DFT results

Crystal	Space group	System	Functional	Remark	Result	measured
Ni5Ga2Si	I4/mmm	(100) surface, 9.1 Å film	HSE06	-	calculated band-gap energy 0.00 eV	-
ZnIn2S4	-	sheet	r2SCAN	-	unit-cell edge length a 3.885 angstrom; thickness d from the bottommost to the topmost atom 9.491 angstrom	-
Pt (platinum)	#139	(110) surface plane, 11.9 Å slab	PBEsol	-	vacuum work function 5.69 eV	Pt (Fm-3m): work function = 5.4 eV ((110) face)
AuBaGa2Mg	#44	-	LDA	doubtful: it includes the strain energy of another functional's geometry	ΔHf -0.54 eV per atom	-
BiLi3O4	#217	-	HSE06	-	unit-cell edge length a 8.662 angstrom; density 6.006 g/cm³; mean distance to the closest neighbouring atom 2.002 angstrom; average bond length from Bi to its 6 closest atoms 2.111 angstrom	-
Nb5PdSe8	Pm	middle pair	GFN1-xTB (tight binding)	doubtful: it includes the strain energy of another functional's geometry	binding energy Eb of the defect pair (negative for attraction) 0.603 eV	-
Ag3Au3Mg2	#71	-	PBEsol	-	electronic DOS in a window of about ±0.2 eV centered on the Fermi energy 0.290 states/eV per atom	-
LaAu4ZnAl2	R-3m	Cu substituting for Zn, 1 in 4	PBEsol	-	substitution energy E_sub 0.16 eV	-